According to PBEsol, tetragonal Y3LuZn2In2 [No. 107] has a cell volume per atom of 23.2 Å3/atom.
At the rSCAN level, cubic Y2CuIn [No. 225] shows a cell volume per atom of 24.1 Å3/atom.
According to HSE06, wolframite-type GaTaO4 has a cell volume per atom of 10.6 Å3/atom.
At the r2SCAN level, rhombohedral VRuCoSi3 [No. 160] ((0001) plane strained biaxially by +1%) shows a cell volume per atom of 14.1 Å3/atom.
At the r2SCAN level, orthorhombic Ca2Mg2AsS2Cl [No. 44] shows a cell volume per atom of 21.8 Å3/atom.
According to CHGNet 0.3.0 (machine-learned potential), AlN [Fm-3m] has a cell volume per atom of 8.4 Å3/atom. In experiments on AlN (P63mc), the volume is 10.43 Å³/atom (diffraction).
At the Stillinger-Weber (force field) level, HgZn3Te4 [Amm2] shows a cell volume per atom of 29.6 Å3/atom.
According to vdW-DF3-opt1, CuPt-ordered InSb0.5As0.5 [No. 160] has a cell volume per atom of 31.7 Å3/atom.
At the rMS-RPBEl level, monoclinic Cs2Al2As2S [No. 12] (at a pressure of 6 GPa) shows a cell volume per atom of 26.4 Å3/atom.
According to MACE-MPA-0 (machine-learned potential), monoclinic CrAuSe4 [No. 10] has a cell volume per atom of 23.6 Å3/atom.
At the PBEsol level, YScIn2N4 [I-4m2] (+4.5% biaxial strain in the (001) plane) shows a cell volume per atom of 13.5 Å3/atom.
According to HSE06, trigonal Mg2EuAs2 [No. 164] has a cell volume per atom of 24.6 Å3/atom.
According to r2SCAN, Ga2AlAs3 [P3m1] has a cell volume per atom of 22.8 Å3/atom.
According to PET-OMAD-S (machine-learned potential), orthorhombic Ga2Al2P3Sb [No. 35] has a cell volume per atom of 22.2 Å3/atom.
At the SevenNet-l3i5 (machine-learned potential) level, cubic Cu3InC [No. 221] shows a cell volume per atom of 13.2 Å3/atom.
At the r2SCAN+SOC level, orthorhombic ordered Zr0.25Ti0.75 [No. 63] shows a cell volume per atom of 18.9 Å3/atom.
At the LDA+SOC level, trigonal MgSc2GeO6 [No. 164] ((0001) plane strained biaxially by -1.6%) shows a cell volume per atom of 11.2 Å3/atom.
According to PET-OMAD-S (machine-learned potential), orthorhombic CaNiC2 [No. 38] has a cell volume per atom of 12.3 Å3/atom.
According to r2SCAN+D3(BJ), trigonal Se [No. 152] ((10-10) plane strained biaxially by -0.75%) has a cell volume per atom of 27.1 Å3/atom. In the lab, unstrained Se (P3121) shows a volume of 27.26 Å³/atom (diffraction).
According to SevenNet-l3i5+D3(BJ) (machine-learned potential), triclinic AgSnI3 [No. 1] (remark: doubtful) has a cell volume per atom of 35.2 Å3/atom.
At the EAM (force field) level, orthorhombic Ta3WCo2 [No. 42] shows a cell volume per atom of 15.3 Å3/atom.
At the SCAN+rVV10 level, monoclinic Ca2SiF8 [No. 12] shows a cell volume per atom of 12.1 Å3/atom.
At the PET-OMat-S (machine-learned potential) level, NiAgBi2 [P-3m1] shows a cell volume per atom of 23.2 Å3/atom.
At the LDA level, rhombohedral CaCd2ZnSe4 [No. 160] shows a cell volume per atom of 27.4 Å3/atom.
According to OFR2, tetragonal RhCu2Ga [No. 123] has a cell volume per atom of 12.5 Å3/atom.
At the LDA level, MoSi2-type Ti2Pd ((100) plane strained biaxially by -4.5%) shows a cell volume per atom of 14.6 Å3/atom. Experimentally, unstrained Ti2Pd (I4/mmm) has a volume of 16.00 Å³/atom (diffraction).
At the r2SCAN+D3(BJ)-ATM level, hexagonal BaPt4Au [No. 187] shows a cell volume per atom of 19.7 Å3/atom.
According to HSE06, rhombohedral ZnSiO3 [No. 161] has a cell volume per atom of 8.4 Å3/atom. As measured, ZnSiO3 (C2/c) has a volume of 11.05 Å³/atom (diffraction).
According to PBEsol, tetragonal AgCu2GaO4 [No. 121] has a cell volume per atom of 11.5 Å3/atom.
At the r2SCAN level, HfTiPd2W2 [Imm2] (+0.75% uniaxial strain along [010]) shows a cell volume per atom of 17.1 Å3/atom.
According to r2SCAN, orthorhombic K3Na6As2P [No. 71] ((010) plane strained biaxially by -3%) has a cell volume per atom of 23.2 Å3/atom.
According to TPSS, trigonal CaMn2P2 [No. 164] (ε_[0001] = -1.5%, uniaxial) (remark: doubtful) has a cell volume per atom of 16.6 Å3/atom.